Simulation summary

Q: What does r²SCAN give for Ba$_5$In$_5$Si (P$\bar{6}$m2)?
A: The reflectance at 450 nm is 51 %, the reflectance at 550 nm is 53 %, the reflectance at 633 nm is 54 % and the reflectance at 650 nm is 54 %.

Task: estimate the r²SCAN result for LiPu$_3$S$_8$Sc$_3$ (R$\bar{3}$m).
Answer: computed minimum vertical gap between the valence and conduction bands 0.45 eV and computed E$_{gap}$ with SO coupling 0.26 eV

Q: What does r²SCAN give for Si$_6$VW$_2$ (C222)?
A: The spectral extent of optical hyperbolicity is 0.16 eV and the avg. Im ε$_{inter}$ for λ from 800 to 2500 nm is 8.9.

Task: estimate the HSE result for As$_4$Fe$_2$Hf$_2$Pd$_2$Zr (Pm).
Answer: computed bandgap 0.00 eV

Q: What does r²SCAN+U give for Eu$_2$O$_6$WYb (C2/m)?
A: The formation energy from the elements is -3.08 eV/atom.

Task: estimate the r²SCAN shifted to the HSE06 gap result for LuNa$_9$S$_{12}$Si$_4$ (C2).
Answer: index of refraction for 589 nm light polarized perpendicular to the bc-plane 2.08, n (E ∥ c, λ = 589 nm) 2.18 and b-axis refractive index at 589 nm 2.18

Task: estimate the r²SCAN+rVV10 result for AgPu$_2$RbS$_4$ (Cmcm).
Answer: average QTAIM charge of Rb 0.81 e, average QTAIM charge of Ag 0.28 e, average QTAIM charge of Pu 1.81 e and average QTAIM charge of S -1.18 e

Q: What does r²SCAN give for Bi$_2$ClHoO$_4$ (P4/mmm)?
A: The volume is 16.6 Å³ per atom.
In the lab, Bi2ClHoO4 (P4/mmm) shows a volume of 16.46 Å³/atom (diffraction).